BaBiF6 (R-3m), under 2 GPa; M11-L; density of states N(E) averaged over approximately EF ± 0.2 eV 0.481 states/eV per atom
Li5PO5 (C2/m); PBEsol; ΔHf -2.09 eV atom⁻¹
Mn3Pb (Pm-3m); PBEsol (remark: not the ground state); ΔHf 0.51 eV atom⁻¹
Sc10FeRu (P-1); PBEsol; mean atomic volume 21.0 Å³ per atom
CoNi3 (P-6m2); HSE06; net magnetization 1.11 μB/atom [expt.: CoNi3 (alloy, Fm-3m): saturation moment per atom 0.9625 μB (magnetic induction)]
MoNi3 (P6_3/mmc); GAM; min. optical phonon freq. at Γ (imag. as negative) 124.4 1/cm
MgPo (F-43m); PET-MAD-S 1.6 (machine-learned potential); VRH shear modulus G 11.35 GPa; Hill Young's modulus EH 30.34 GPa; single-crystal elastic constant C11 40.48 GPa; single-crystal elastic constant C12 26.19 GPa; single-crystal elastic constant C44 15.48 GPa; Poisson's ratio (Voigt–Reuss–Hill average) 0.337
PdPb4 (Ccce), lattice fixed to that of PdSn4; LDA (remark: doubtful); density of states N(E) averaged over approximately EF ± 0.2 eV 0.325 states/eV per atom
Cd2LaInSi (I4mm); PET-MAD-S 1.6 (machine-learned potential); single-crystal elastic constant C44 24.63 GPa; Poisson's ratio (Voigt–Reuss–Hill average) 0.321; isotropic aggregate VP 3.854 km s⁻¹; polycrystalline transverse sound velocity 1.979 km s⁻¹; Debye temperature from elastic wave velocities 230.4 K
YAuGa (C2/m); r2SCAN; ΔHf -0.90 eV atom⁻¹
Ag2ZnBr2I2 (P1); PBEsol; ΔHf -0.59 eV atom⁻¹
Cd2HgZnTe4 (Cm), +3% shear, axes [001] and [010]; Stillinger-Weber (force field); elastic strain energy 1.768 meV/atom; shearing stress 0.575 GPa
Al8PAs3Sb4 (C2), under uniaxial strain of +0.75% in the [010] direction; r2SCAN; mean atomic volume 25.7 Å³ per atom
Rb2Al2Se3S (P1), under 3 GPa; AK13; computed direct gap Eg,dir 4.915 eV
In2O (P-3m1); WC; density of states N(E) averaged over approximately EF ± 0.2 eV 0.190 states/eV per atom; ⟨vF⟩ 6.520 10⁵ m/s
Hf8NiCo3 (P4/mmm); r2SCAN; mean atomic volume 17.8 Å³ per atom
Ba2CePuO6 (Fm-3m); HISS; effective mass of electrons 1.58 m_e
MgCu2In2S5 (P1); PET-OMAD-S (machine-learned potential); ΔHf -0.66 eV atom⁻¹
SnGe3S4 (Pmmm); r2SCAN; lattice parameter along the a axis 3.881 Å; unit cell dimension b 5.511 Å; unit cell dimension c 7.797 Å; calculated density 4.628 g/cm3; average nearest-neighbor distance ⟨dNN⟩ 2.712 Å; shortest Sn–neighbor distance in the first coordination shell 2.756 Å
CaTiIrAl (F-43m); r2SCAN; computed bandgap 0.88 eV
Ni12In3Sn (P4/mmm); r2SCAN; net magnetization 0.19 μB/atom
ordered InAs0.5Sb0.5 (Pmn2_1); mBEEF (remark: doubtful: it includes the strain energy of another functional's geometry); relative energy vs. Pmc21 ordering 3.357 meV/atom
Fe6NO (R-3); PBEsol (remark: without LO-TO splitting); highest Γ-point phonon frequency 578 1/cm
Fe2PtB2 (P4/mbm), lattice fixed to that of Fe2NiB2; PBEsol+SOC; density of states N(E) averaged over approximately EF ± 0.2 eV 0.820 states/eV per atom; highest spin magnetic moment among all atomic sites 1.253 μB; maximum absolute local orbital moment 0.016 μB